- GaBAs$_{2}$ (11$\bar{2}$0) surface (space group #160), t$_{film}$ = 3.7 Å: PBE+D3(BJ) (remark: doubtful: it includes the strain energy of another functional's geometry) specific surface energy 0.64 J m-2
- YLa$_{5}$O$_{9}$ (space group #146), neutral lanthanum vacancy (site 3 of 3), 30 atoms/cell: DFT-PBEsol net spin magnetic moment per cell 2.998 μB, maximum spin magnetic moment on a single atom 0.266 μB
- CuAgTi$_{2}$ (space group #99): DFT-PBEsol enthalpy of formation -0.10 eV atom⁻¹
- CdSnPAs (space group R3m), (11-20) surface, 6.4 Å film: DFT (LDA) (remark: doubtful) DOS within ~0.2 eV of E$_{F}$ 0.250 states/eV per atom
- Cd3SSeTe (space group Cm): DFT-HSE06 computed band-gap energy 1.30 eV
- γ-gallium monoselenide (space group #160): MACE-MPA-0+D3(BJ) (machine-learned potential) cell volume per atom 24.6 Å³ per atom; vs expt.: GaSe (P63/mmc): volume 24.13 Å³/atom (diffraction)
- indium(II) telluride (space group #187): HSE06@PBE computed direct band gap 0.872 eV; vs expt.: InTe (I4/mcm): band gap 0.22 eV (polycrystal, optical absorption)
- Fe3Ge (space group Pm-3m), (111) surface, 6.3 Å film: DFT (LDA) (remark: doubtful: it includes the strain energy of another functional's geometry) specific surface energy 2.07 J m-2
- AlB$_{3}$P$_{4}$ (space group #215): PET-OMAD-S+D3(BJ) (machine-learned potential) enthalpy of formation -0.22 eV atom⁻¹
- Zr$_{2}$HfN$_{3}$ (space group #164), niobium on the zirconium site (site 1 of 2), doped with 25% niobium: rSCAN DOS within ~0.4 eV of E$_{F}$ 0.274 states/eV per atom
- Ti$_{4}$CN$_{3}$ (space group #12): DFT-PBEsol cell length a 9.919 Å, lattice constant b 2.987 Å, cell parameter along the c axis 5.173 Å, ρ 5.400 g/cc, mean nearest-neighbour distance 2.105 Å, conventional unit-cell parameter β 100.0 deg
- ordered Hg$_{0.5}$Zn$_{0.5}$S (11$\bar{2}$0) surface (space group #156), t$_{film}$ = 7.9 Å: DFT-PBEsol computed direct band gap 1.554 eV
- NiCoFe$_{2}$ (110) surface (space group #123), t$_{film}$ = 4.1 Å: DFT-PBE net spin moment 2.07 Bohr magnetons per atom
- dicalcium nitride hydride (11$\bar{2}$0) surface (space group #164), t$_{film}$ = 10.4 Å: PET-OMAD-S (machine-learned potential) specific surface energy 0.96 J m-2
- anti-CdCl2-type cesium monoxide (11$\bar{2}$0) surface, t$_{film}$ = 6.2 Å: PET-MAD-S 1.6+D3(BJ) (machine-learned potential) specific surface energy 0.35 J m-2
- TcLiAgCl$_{6}$ (space group #146): DFT-PBEsol cell length a 6.217 Å, cell parameter along the c axis 17.27 Å
- ordered Hf$_{0.5}$Zr$_{0.5}$C (11$\bar{2}$0) surface (space group #166), t$_{film}$ = 5.0 Å: PET-MAD-S 1.6 (machine-learned potential) specific surface energy 3.71 J m-2
- RuTiO$_{3}$ (space group #161): revPBE enthalpy of formation -1.91 eV atom⁻¹
- hafnium(IV) telluride (space group #164): DFT-r2SCAN DOS within ~0.2 eV of E$_{F}$ 0.225 states/eV per atom, mean carrier speed at the Fermi energy 4.697 10⁵ m/s
- MoNb (100) surface (space group #65), t$_{film}$ = 6.5 Å: DFT-PBEsol DOS within ~0.2 eV of E$_{F}$ 1.857 states/eV per atom
- wurtzite aluminium antimonide (10$\bar{1}$0) surface, t$_{film}$ = 7.5 Å: DFT-PBEsol computed band-gap energy 1.03 eV; vs expt.: bulk AlSb (phase not stated): band gap 1.6 eV (indirect, conduction minimum at X)
- TiGeO4 (space group Cmmm), (010) surface, 6.4 Å film: DFT (LDA) CBM depth below vacuum 6.55 eV
- CrNaN$_{2}$ (space group #122), neutral sodium vacancy, 32 atoms/cell: DFT-r2SCAN DOS within ~0.4 eV of E$_{F}$ 0.250 states/eV per atom, degree of spin polarisation around E$_{F}$ 92.52 %, net spin magnetic moment per cell 6.998 μB, maximum spin magnetic moment on a single atom 1.202 μB
- ordered Al$_{0.75}$In$_{0.25}$ (space group #139): DFT (LDA) DOS within ~0.4 eV of E$_{F}$ 0.409 states/eV per atom, ΔE$_{mix}$ vs. I4/mmm In and I4/mmm Al 132.6 meV/atom